Simulation summary

Formula  Symmetry  System  Theory  Remark  Result  measured
AlB2-type chromium diboride  -  -  HISS  -  density of states within about 0.4 eV of the Fermi level 0.164 states/eV per atom; spin polarisation near the Fermi level 5.15 %; largest spin moment on one atom 2.581 μB  ordered moment = 0.5 μB (hexagonal C32 (AlB2-type), single crystal, for Cr, neutron scattering)
monoclinic Pt3Si  -  bismuth substituting for silicon, 1 out of 8  PBEsol  -  density of states within about 0.4 eV of the Fermi level 0.345 states/eV per atom  -
Be2RaP2  No. 139  (100) surface plane, thickness t = 11.3 Å  HSE06  -  calculated smallest direct gap 0.988 eV  -
Sc8C5  No. 12  neutral carbon-site vacancy (site 2 of 3), 26-atom simulation cell  r2SCAN+D3(BJ)-ATM  -  density of states within about 0.4 eV of the Fermi level 0.662 states/eV per atom  -
ZrSHCl  No. 160  isolated sheet, N = 2 layers  LDA  doubtful  ionization potential 6.88 eV  -
Co2AuNi5  No. 139  -  r2SCAN  -  magnetic moment 0.91 μB/atom  -
Ti5Se4  No. 87  (001) surface plane, thickness t = 6.9 Å  BEEF-vdW  -  density of states within about 0.2 eV of the Fermi level 1.176 states/eV per atom  -
Pd3Co5  No. 156  (11-20) surface plane, thickness t = 3.9 Å  HSE06  doubtful: the run may have ended in a false, metastable or unconverged electronic or spin state  work function 4.38 eV  -
RhLiKF6  No. 149  (11-20) surface plane, thickness t = 10.5 Å  SevenNet-0 (machine-learned potential)  -  surface energy 0.62 J/m2  -
Hf2FePdCu2Al2  Pmm2  neutral Al vacancy, 32-atom cell  r2SCAN  -  density of states within about 0.4 eV of the Fermi level 0.471 states/eV per atom; net spin moment of the cell 0.000 μB; largest spin moment on one atom 1.960 μB  -
RuV2  No. 63  (010) surface plane, thickness t = 12.6 Å  MS-B86bl  -  density of states within about 0.2 eV of the Fermi level 0.837 states/eV per atom  -
Ag2Pt3  -  slab cut parallel to the (0001) plane, t ≈ 12 Å, outermost Pt atoms replaced with Ru  PBEsol  -  density of states within about 0.2 eV of the Fermi level 1.187 states/eV per atom; spin polarisation near the Fermi level 11.63 %; largest spin moment on one atom 0.949 μB  -